Compound, Symmetry, Case, Theory, Remark, Result, observed
ordered Sn0.5Si0.5O2, Pmn21, (100)-plane biaxial strain: +0.75%, LDA, -, "energy relative to the unstrained cell 1.413 meV/atom; mean in-plane stress, positive in tension 3.003 GPa", -
TiTaWN3, Pm, at 1.5 gigapascals, PBEsol, -, volume 10.0 Å³/atom, -
niobium disulphide, P-3m1, -, PBE+D3(BJ), -, density of states within about 0.2 eV of the Fermi level 0.537 states/eV per atom; mean Fermi velocity 4.874 10⁵ m/s, -
ordered InP0.5As0.5, P-4m2, shear strain of +4.5% between the [001] and [100] directions, PBEsol, without LO-TO splitting, highest zone-center phonon 299 cm-1, -
LaY2ScO6, R3, -, LDA, -, electron effective mass 0.79 m_e, -
ordered Ta0.5Nb0.5As0.25P0.75, Cm, (010)-plane biaxial strain: -2.4%, PBEsol, -, volume 15.5 Å³/atom, -
α-cristobalite silicon dioxide, P41212, +2.4% uniaxial strain parallel to [100], PBEsol, without LO-TO splitting, highest zone-center phonon 1198 cm-1, "unstrained SiO2 (P41212): highest zone-centre phonon = 1196 cm⁻¹ (powder, infrared spectroscopy)"
ordered Cs0.5K0.5HF2, I422, "+2.4% biaxial strain parallel to (001), zero out-of-plane strain", LDA, -, calculated smallest direct gap 6.155 eV, -